Calculated properties

## BeAl2CSi [P3m1], at 3 GPa
DFT-r2SCAN results
lattice constant a: 3.551 Å
lattice constant c: 6.485 Å
density: 2.417 g/cm³
mean distance to the nearest neighbour: 2.006 Å

## ordered W0.5Mo0.5O3, 2D sheet, +2% uniaxial strain in its plane, at right angles to a shortest lattice vector
DFT-PBE results
calculated band gap: 1.65 eV

## MnRhNiSn [F-43m]
DFT-PBEsol results
volume: 14.2 Å³ per atom

## rhombohedral AlBNAs [R3m, No. 160]
PET-OMat-S (machine-learned potential) results
shear modulus (Hill average): 97.51 GPa
Young's modulus (Hill average): 238.2 GPa
elastic constant C11: 310.9 GPa
elastic constant C12: 64.58 GPa
elastic constant C13: 53.72 GPa
elastic constant C33: 317.1 GPa

## InGaAl3N5 [R3m], -2% biaxial strain in the (0001) plane
DFT-PBE results
lattice constant a: 3.152 Å
lattice constant c: 40.11 Å
density: 4.842 g/cm³
mean distance to the nearest neighbour: 1.917 Å
shortest distance from N to its first shell of neighbours: 1.866 Å
longest distance from N to its first shell of neighbours: 2.077 Å

## tetragonal GeSe2 [P42/mnm, No. 136]
DFT-PBE results
calculated band gap: 0.00 eV
experiment: GeSe2 (amorphous): optical gap 2.2 eV (optical absorption)

## CuInSn2O6 [Pmm2]
AM05 results
density of states within about 0.2 eV of the Fermi level: 0.241 states/eV per atom
spin polarisation near the Fermi level: -66.71 %
largest spin moment on one atom: 0.168 μB

## ZrNbN2 [P4/mmm], -3.6% biaxial strain in the (110) plane, other dimensions held
DFT-PBE results
remark: without LO-TO splitting
highest zone-center phonon frequency: 628 cm⁻¹

## cubic CdCuAl4O8 [F-43m, No. 216], +1% biaxial strain in the (001) plane
DFT-PBE results
density: 4.697 g/cm³
mean distance to the nearest neighbour: 1.951 Å
shortest distance from Cu to its first shell of neighbours: 2.032 Å
longest distance from Cu to its first shell of neighbours: 2.032 Å
strain normal to the (001) plane: -1.451 %

## alpha-quartz SiO2 [P3221, No. 154]
DFT-HSE06 results
calculated smallest direct gap: 7.904 eV
experiment: SiO2 (P42/mnm): optical gap 8.75 eV (single crystal, 290 K, optical absorption threshold)

## monoclinic ordered Sc0.5In0.25Al0.25N [P2/m, No. 10]
DFT-PBE results
remark: doubtful: it includes the strain energy of another functional's geometry
formation energy: -1.04 eV per atom

## tetragonal BaTiO3 [P4mm], +2.4% biaxial strain in the (100) plane
DFT-PBEsol results
energy relative to the unstrained cell: 9.882 meV/atom
mean in-plane stress, positive in tension: 4.823 GPa

## trigonal ordered InSe0.75S0.25 [P3m1, No. 156], -0.5% uniaxial strain along [1-100]
r2SCAN+D4 results
calculated smallest direct gap: 0.845 eV

## orthorhombic TiVGe2 [Pmm2, No. 25], +0.75% shear strain between [001] and [010]
SevenNet-0 (machine-learned potential) results
remark: doubtful: it relaxed to a cell whose proportions differ from the given one's by over 8%
energy relative to the unstrained cell: 0.226 meV/atom
shear stress: 0.607 GPa

## orthorhombic AgCuAu2Sn2 [Cmcm, No. 63], +1.2% biaxial strain in the (001) plane
DFT-PBEsol results
calculated band gap: 0.00 eV

## cubic YAg4In [F-43m, No. 216]
DFT-r2SCAN results
remark: doubtful
density of states within about 0.2 eV of the Fermi level: 0.056 states/eV per atom

## BiSbTe3 [P2/m]
PBE+D3(BJ) results
lattice constant a: 7.509 Å
lattice constant b: 4.325 Å
lattice constant c: 10.36 Å
density: 7.258 g/cm³
mean distance to the nearest neighbour: 3.053 Å
β of the conventional cell: 104.0 °

## Ti4Al2CN [P-3m1], +0.75% biaxial strain in the (0001) plane
DFT-PBE results
lattice constant a: 3.058 Å
lattice constant c: 13.61 Å
density: 4.089 g/cm³
mean distance to the nearest neighbour: 2.291 Å
shortest distance from C to its first shell of neighbours: 2.109 Å
longest distance from C to its first shell of neighbours: 2.109 Å
experiment: unstrained Ti2AlC0.5N0.5 (alloy, 211 MAX phase, P63/mmc): density 4.2 g/cm³

## K4ZrCO6 [Imm2]
DFT-r2SCAN results
calculated band gap: 3.80 eV

## cubic SnBr4 [P-43m, No. 215]
r2SCAN+D3(BJ) results
calculated band gap: 2.40 eV

## monoclinic MgCo7O8 [Cm, No. 8]
DFT-r2SCAN results
largest spin moment on one atom: 2.570 μB

## rhombohedral ZrSi5N8 [R-3m, No. 166]
DFT-PBE results
mean electron effective mass: 0.48 electron masses

## orthorhombic SnSi3CGe3 [Amm2, No. 38], +1% uniaxial strain along [010]
SCAN results
density of states within about 0.2 eV of the Fermi level: 0.228 states/eV per atom

## tetragonal TiNb3Co4 [P4/mmm, No. 123], -1% biaxial strain in the (001) plane
PW91 results
density of states within about 0.2 eV of the Fermi level: 0.924 states/eV per atom
spin polarisation near the Fermi level: 38.28 %
largest spin moment on one atom: 1.308 μB